Simulation summary

| compound | symmetry | method | remark | calculated electronic band gap [eV] | experiment |
|---|---|---|---|---|---|
| Ca2NiN2 | C2/m | HSE06 hybrid DFT | - | 1.45 | - |
| K$_{2}$TlVTe$_{4}$ | I$\bar{4}$2m | HSE06 hybrid DFT | - | 1.51 | - |
| Nb5In2 | C2/m | r2SCAN meta-GGA | - | 0.00 | - |
| CuFeCr$_{4}$Se$_{4}$S$_{4}$ | F$\bar{4}$3m | HSE06 hybrid DFT | - | 0.91 | - |
| Rb$_{2}$UTa$_{3}$O$_{12}$ | R$\bar{3}$m | HSE06 hybrid DFT | - | 0.15 | - |
| La$_{2}$Pd$_{4}$Sb$_{3}$As | P$\bar{4}$m2 | HSE06 hybrid DFT | - | 0.00 | - |
| Nd$_{3}$TaO$_{7}$ | Cmcm | r2SCAN meta-GGA | 4f levels left out | 4.05 | - |
| β-lithium phosphate | Pmn2$_{1}$ | HSE06 hybrid DFT | - | 8.01 | Li3PO4 (Pnma): optical gap = 8.37 eV (single crystal, 78 K, optical absorption edge at K = 100 cm-1) |
| C8H6CdClN3O3S | P2_1 | HSE06 hybrid DFT | - | 5.27 | - |
| C$_{16}$H$_{12}$N$_{4}$O$_{22}$Rb$_{2}$U | P$\bar{1}$ | HSE06 hybrid DFT | - | 4.10 | - |
| K$_{3}$Nb$_{2}$S$_{11}$ | C2/c | r2SCAN+rVV10 | - | 1.66 | - |
| Ba$_{2}$TiSnO$_{6}$ | Fm$\bar{3}$m | HSE06 hybrid DFT | - | 4.48 | - |